VK<sub>3</sub>O<sub>4</sub> [I-42m, no. 121]; PET-MAD-S 1.6 (machine-learned potential); volume per atom: 20.1 Å^3/atom [measured: volume 17.82 Å³/atom (diffraction)]